Simulation summary

| Crystal | Space group | Case | experiment | Theory | Remark | Result |
|---|---|---|---|---|---|---|
| Pt1 Se4 Sn1 | Imma | - | - | PET-MAD-S 1.6 (machine-learned potential) | - | Voigt–Reuss–Hill shear modulus 23.50 GPa; Young's modulus (Voigt–Reuss–Hill average) 58.94 GPa; Poisson's ratio (Hill) 0.254; longitudinal wave velocity of the polycrystalline aggregate 3.247 km/s; transverse acoustic velocity vT in polycrystalline form 1.864 km/s; θD from the mean sound velocity 208.7 K |
| Cu2HgSnS4 | I-42m | -1% uniaxial strain along [110] | - | PBEsol | without LO-TO splitting | highest Γ-point phonon frequency 339 cm^-1 |
| HfZrVN3 | P63mc | - | - | PBEsol | - | density of states within about 0.4 eV of the Fermi energy 0.344 states/eV per atom; Voigt–Reuss–Hill shear modulus 153.8 GPa; Young's modulus (Voigt–Reuss–Hill average) 390.2 GPa; stiffness matrix element C11 506.6 GPa; stiffness matrix element C12 148.5 GPa; stiffness matrix element C13 165.4 GPa |
| Pb2 S1 Sn1 Te2 | P3m1 | P = 1.5 GPa | - | CHGNet 0.3.0 (machine-learned potential) | - | cell volume per atom 31 Å3/atom |
| B1 Ga2 In1 Sb4 | Pm | - | - | MACE-MPA-0 (machine-learned potential) | without LO-TO splitting | highest Γ-point phonon frequency 409 cm^-1 |
| trigonal Cs3Bi2Cl9 | P-3m1 | - | Cs3Bi2Cl9 (Pnma): smallest direct gap 4.42 eV (295 K, continuum onset) | HSE06 | - | theoretical direct gap Eg,dir 4.038 eV |
| V2MoCo9 | P-3m1 | - | - | PBEsol | - | cell volume per atom 11 Å3/atom |
| Ag1 Ba2 C1 Co1 | P4/mmm | P = 1.5 GPa | - | vdW-DF2 | - | theoretical energy band gap 0.0 eV |
| Al2 Au1 Ti3 | P4/mmm | - | - | r²SCAN+SOC | - | cell volume per atom 16 Å3/atom |
| Co1 Cu2 | P-62m | - | - | mTASK | - | magnetic moment 0.6 μ_B/atom |
| Be2 S1 Se4 Zn3 | R3m | P = 2 GPa | - | r2SCAN | - | cell volume per atom 19 Å3/atom |
| Cu1 Hg2 In1 S3 Te1 | P1 | lattice parameters set to CuHg2GaTeS3 values | - | r2SCAN | doubtful: the gap is so narrow that the bands may be crossed or inverted | theoretical energy band gap 0.1 eV |
| Co2 Ga1 Ge1 | Fm-3m | +4.5% equibiaxial strain in (001) | - | r2SCAN | - | ρ 8.734 g/cm3; average nearest-neighbor distance ⟨dNN⟩ 2.527 angstrom; shortest bond length from Co to its first coordination sphere 2.527 angstrom; longest Co–X distance (X = first-shell neighbor) 2.527 angstrom; lattice strain Δd/d0 of the (001) planes -3.900 % |
| WC-type HfS | P-6m2 | +2.4% biaxial strain parallel to (11-20), zero out-of-plane strain | - | PET-MAD-S 1.6 (machine-learned potential) | - | strain-induced change in total energy 21.66 meV atom⁻¹; average in-plane normal stress (+ tensile, − compressive) 8.134 GPa |
| Al2 Cu3 Ni2 | C2/m | - | - | PBEsol | - | B0 167 GPa |
| pyrite-type SiN2 | - | +1% [111] uniaxial strain | - | PBEsol | - | strain-induced change in total energy 1.868 meV atom⁻¹; applied uniaxial stress (σ > 0 for tension) 8.164 GPa |